Simulation summary

V<sub>3</sub>Mn<sub>3</sub>Si<sub>2</sub> in R32 was studied in r2SCAN, where its energy of formation equals -0.4 eV per atom.

titanite-type CaAlTaO<sub>5</sub> was studied in HSE06, where its computed least direct gap equals 5.69 eV, its computed band gap with spin-orbit coupling equals 5.57 eV, its density equals 5.38 g/cm³ and its energy above competing phases equals -7 meV/atom.

The (31-1) surface of ZrTaC in C2/m was studied in r2SCAN, where its work function equals 4.2 eV.

Within r²SCAN+rVV10, LiGe3AsTe5 in R3m is found to have a bulk modulus of 39 GPa.

Cu<sub>2</sub>CdGeTe<sub>3</sub>S in Cm was studied in r2SCAN, where its density equals 5.76 g/cm³, its energy above competing phases equals 36 meV/atom and its cohesive energy equals 3.09 eV/atom.

CdInBr<sub>3</sub> in Pnma was studied in r²SCAN+rVV10, where its volume equals 29 Å³ per atom.

Within r2SCAN, Zr<sub>5</sub>Pb<sub>3</sub>Sn in P6<sub>3</sub>/mcm is found to have a shear modulus of 62 GPa and a Young's modulus of 156 GPa.

SnSb<sub>2</sub>Te<sub>3</sub> in P3m1 was studied in r²SCAN+rVV10, where its shear modulus equals 24 GPa and its Young's modulus equals 60 GPa.

Within r2SCAN, CuP in F-43m is found to have a density of 4.58 g/cm³, a cohesive energy of 3.38 eV/atom and a states at Fermi level of 0.616 per eV per atom.

Within r²SCANh, delafossite CuGaO2 in R-3m is found to have a computed least direct gap of 3.35 eV, a computed band gap with spin-orbit coupling of 2.18 eV, a density of 6.34 g/cm³ and an energy above competing phases of -20 meV/atom. Experimentally, it has a band gap of 2.55 eV (powder, optical absorption) and a density of 6.034 g/cm³ (X-ray). Experimentally, CuGaO2 (Pna21) has a band gap of 1.47 eV (powder, diffuse reflectance absorption edge).

Within r²SCAN+rVV10, Cu<sub>3</sub>GaTe<sub>4</sub> in I-42m is found to have a net moment of 0.0 μB per atom.

Substitutional lithium on the gallium site in monoclinic gallium sesquioxide was studied in r²SCAN, against HSE06's band edges, where its defect's donor level, below the conduction-band bottom equals 3.06 eV and its defect's deepest level, from the nearer band edge equals 1.97 eV.

InZr<sub>3</sub>N<sub>2</sub> in P6<sub>3</sub>/mmc was studied in r²SCAN+rVV10, where its elongation of the equilibrium shape equals 1.15, its flatness of the equilibrium shape equals 1, its share of the equilibrium shape on its main form of face equals 48 %, its mean surface energy of the equilibrium shape equals 1.926 J/m², its formation energy of a 5 nm particle equals -1.264 eV per atom and its sphericity of the equilibrium shape equals 0.94.

Within r²SCAN+U+rVV10, CuCdF<sub>4</sub> in I4/mcm is found to have an energy of formation of -2.2 eV per atom.

AlSiTe in R-3m was studied in an optimally tuned hybrid (PBE-based), where its tuned share of exact exchange at short range equals 20.9 % and its spread of the Wannier function that it's tuned on equals 2.33 Å².

CaMg<sub>3</sub>Cd<sub>12</sub>Te<sub>16</sub> in I-43m was studied in HSEsol, where its net moment equals 0.0 μB per atom.

PdInSb in P4<sub>2</sub>/mmc was studied in r²SCAN+rVV10, where its elongation of the equilibrium shape equals 1.11, its flatness of the equilibrium shape equals 1, its share of the equilibrium shape on its main form of face equals 37 %, its mean surface energy of the equilibrium shape equals 0.81 J/m², its formation energy of a 5 nm particle equals -0.248 eV per atom and its sphericity of the equilibrium shape equals 0.96.

Within a search for hops corrected in HSE06 (with a learned potential, which alone relaxed some or all structures), BaY<sub>2</sub>PtO<sub>5</sub> in P4/mbm (ion: Cu, by: interstitial, directions: 1) (remark: here with no correction for the supercell's size) is found to have a migration barrier for interstitial Cu along the easiest path, by HSE06 of 0.461 eV.

Sc<sub>3</sub>Hf<sub>5</sub>N<sub>8</sub> in R-3m was studied in PBEsol, where its shear modulus equals 187 GPa and its Young's modulus equals 451 GPa.

Within HSE06, CoAl<sub>3</sub>O<sub>6</sub> in R3 is found to have a computed least direct gap of 4.88 eV, a density of 4.63 g/cm³ and an energy above competing phases of 31 meV/atom.

The (100) surface of MnNbSe5 in P21/m was studied in r²SCAN+rVV10, where its surface energy equals 0.2 J/m².

Within r2SCAN, the sulfur interstitial in MoZn<sub>7</sub> in Fm-3m (remark: sensitive to the k-mesh, with the framework broken) is found to have a binding energy of one added S atom of -1.30 eV.

Li2SnI6 in P-31m was studied in HSE06, where its computed least direct gap equals 1.53 eV.

Within r²SCAN+rVV10, the (11-1) surface of Sr<sub>19</sub>Al<sub>9</sub>N<sub>9</sub> in C2/m is found to have a work function of 2.6 eV.

Within r²SCAN+rVV10, the (0001) surface of Tm<sub>3</sub>N<sub>2</sub> in P-3m1 is found to have a surface energy of 1.5 J/m².

Within r2SCAN, the (110) surface of Cs<sub>2</sub>NiO<sub>2</sub> in I4/mmm (remark: on (110), C next to Ni, H to O) is found to have an energy of CH4's fragments side by side in r2SCAN of 0.61 eV.

Ba<sub>2</sub>PbB<sub>6</sub>O<sub>12</sub> in R-3c was studied in r²SCAN+rVV10, where its energy of formation equals -2.7 eV per atom.

YAlN<sub>2</sub> in Pna2<sub>1</sub> was studied in HSE06, where its computed least direct gap equals 3.61 eV, its computed band gap with spin-orbit coupling equals 3.53 eV, its density equals 4.38 g/cm³ and its energy above competing phases equals 181 meV/atom.

Within r2SCAN, Cd2SeS in Pna21 is found to have an electronic permittivity by r2SCAN of 5.88.

Within the study of doping limits (r²SCAN, against HSE06's band edges), Ba<sub>3</sub>InAs<sub>3</sub> in Pnma is found to have a n-type doping limit below the conduction-band bottom of -0.36 eV, a p-type doping limit above the valence-band top of 0.04 eV and a lower doping limit of -0.36 eV.

MnAsSe<sub>3</sub> in C2/m was studied in HSE06, where its computed band gap equals 1.5 eV.

Within r²SCAN+rVV10, gamma-In2Se3 in P61 is found to have a bulk modulus of 28 GPa. Experiment gives it a bulk modulus of 28.2 GPa (powder, synchrotron X-ray diffraction to 3 GPa).